Simulation summary

[LDA] CrB4(010) (Pnnm, No. 58), t_film = 5.4 Å (remark: doubtful: it includes the strain energy of another functional's geometry): surface formation energy = 4.7 J m-2
[GGA-PBE] ZB GaAs(110), t_film = 10.2 Å: surface formation energy = 0.6 J m-2; vs measured: surface energy = 0.86 J/m² (zinc-blende, (110) face)
[GGA-PBEsol] Ti2ZrCN2 (I4/mmm), Fe substituting for Ti, 1 in 10: mean density of states in a window of roughly ±0.4 eV centred on E_F = 0.362 states/eV per atom, spin polarisation near the Fermi level = -7.01 %, net spin magnetisation per cell = 3.257 Bohr magnetons, max. atomic spin moment m_s = 2.921 Bohr magnetons
[rev-vdW-DF2] WZrS3Se (P3m1, No. 156), point defect Vac_W⁰, 24-site supercell: mean density of states in a window of roughly ±0.4 eV centred on E_F = 0.543 states/eV per atom
[LDA] InGa2As3 (Imm2), (100) surface, 6.1 Å film: surface formation energy = 0.8 J m-2
[LDA] YScAlN3 (P3m1), neutral Al-on-Y antisite, 24-atom cell, from the pure elements (remark: doubtful: it includes the strain energy of another functional's geometry): energy of formation = 2.0 eV
[GGA-PBE] Ge3Si3N8 (Imm2, No. 44), point defect Vac_N⁰ (site 2 of 4), 28 atoms per supercell, pure elements as reference: energy of formation = 3.9 eV
[WC] Ba6LiNaN2 (P-6m2, No. 187), point defect Ba_i⁰, 30-site supercell: mean density of states in a window of roughly ±0.4 eV centred on E_F = 0.717 states/eV per atom
[WC] TiHfO4(100) (C2/m, No. 12), t_film = 5.1 Å (remark: doubtful: it includes the strain energy of another functional's geometry): surface formation energy = 1.2 J m-2
[PBE+D3] AlB2N2P(100) (Imm2, No. 44), t_film = 4.0 Å: workfunction = 4.8 eV
[PBE+D3] SnGeSe4 (P2/m, No. 10), nanosheet, 4 layers thick: E_vac − E_CBM = 5.6 eV
[GGA-PBE] Cu2Ca3O4Cl2(101) (I4/mmm, No. 139), t_film = 11.4 Å: mean density of states in a window of roughly ±0.2 eV centred on E_F = 0.210 states/eV per atom
[LDA] AlGaN2 (Pmn2_1, No. 31), point defect O_N (next to 3 Al and 1 Ga), on 1 of 16 sublattice sites: net spin magnetisation per cell = 0.902 Bohr magnetons, max. atomic spin moment m_s = 0.177 Bohr magnetons
[GGA-PBE] CaFeCoAs2 (I-4m2), (100) surface, 7.8 Å film (remark: doubtful): avg. NN distance r_NN = 2.424 Å, height difference between the highest and lowest nuclei in the film = 7.543 Å, shortest interatomic contact = 2.250 Å
[SevenNet-l3i5 (machine-learned potential)] Ge3N4 (I-43d, No. 220), point defect Vac_Ge⁰, 28-atom host supercell, N-rich regime: energy of formation = 8.2 eV
[SCAN] Sc3AlGa2N6 (C2/m) (remark: doubtful: it includes the strain energy of another functional's geometry): E_f = -1.3 eV/atom
[GGA-PBEsol] ZnHg3Se2Te2(010) (Cm, No. 8), t_film = 6.6 Å: avg. NN distance r_NN = 2.566 Å, height difference between the highest and lowest nuclei in the film = 4.944 Å, shortest interatomic contact = 2.395 Å
[GGA-PBEsol] B3AlN4(11-20) (P3m1, No. 156), t_film = 5.4 Å: surface formation energy = 0.6 J m-2
[GGA-PBE] Heusler MnNi2Ge (Fm-3m): calculated band gap E_g = 0.0 eV
[MACE-MPA-0 (machine-learned potential)] WN(10-10) (P6_3mc, No. 186), t_film = 7.5 Å: surface formation energy = 1.6 J m-2
[PBE+D3(BJ)] Ga3AlIn4S2Se6 (P3m1, No. 156): E_f = -0.5 eV/atom
[r²SCAN] WMoSe4, sheet: E_vac − E_VBM = 5.4 eV
[GGA-PBEsol] HfSiC2 (R3m): calculated width of the largest electronic gap close to E_F = 1.243 eV, calculated occupied-unoccupied gap = 1.243 eV
[GGA-PBEsol] Ga3InP3As (P3m1, No. 156), point defect Vac_P⁰ (next to 1 Ga and 3 In), 32-site supercell: average nearest-neighbor outward relaxation at the defect site = -0.189 Å, maximum atomic displacement in the host lattice = 0.341 Å
[HSE] GeBi2S2Te2 (R3m, No. 160) (remark: doubtful: the step to a band edge, which was taken from another method's bands, may not hold here): calculated band gap E_g = 0.0 eV
[GGA-PBE] Sn3GeS4Se4, nanosheet: avg. NN distance r_NN = 2.576 Å, thickness d from the bottommost to the topmost atom = 3.095 Å, length of lattice vector a = 7.455 Å, mean interatomic distance between tin and its 6 nearest neighbouring atoms = 2.662 Å, mean interatomic distance between germanium and its 6 nearest neighbouring atoms = 2.549 Å
[HSE06@PBE] YIn2GaN4 (Cm), (010) surface, 7.1 Å film: calculated min. direct gap = 1.865 eV
[GGA-PBEsol] MoN(10-10) (P6_3/mmc, No. 194), t_film = 9.8 Å: surface formation energy = 2.3 J m-2
[r²SCAN] α-Nb2C (Pnma, No. 62), point defect P_C, on 1 of 8 sublattice sites: length of lattice vector a = 11.10 Å, unit-cell edge length b = 3.133 Å, length of lattice vector c = 4.999 Å, average distance from the dopant site to its 6 nearest neighbors = 2.353 Å, atomic volume change ΔΩ/Ω_0 = 3.011 %
[r²SCAN] α-Si3N4, point defect C_N (site 2 of 4), on 1 of 16 sublattice sites (remark: doubtful: the moment doesn't fit the electron count, so bands are partly filled on this k-mesh): calculated width of the largest electronic gap close to E_F = 3.067 eV, calculated occupied-unoccupied gap = 0.000 eV; vs measured: undoped Si3N4 (P31c): optical gap = 5.6 eV (powder, diffuse reflectance edge)
[r²SCAN] Li3PS2Se2 (P-42_1m, No. 113): calculated width of the largest electronic gap close to E_F = 2.332 eV, calculated occupied-unoccupied gap = 2.332 eV
[GGA-PBEsol] NiTi2 (Fm-3m), neutral Ni vacancy, 24-atom cell: average nearest-neighbor outward relaxation at the defect site = -0.092 Å, maximum atomic displacement in the host lattice = 0.092 Å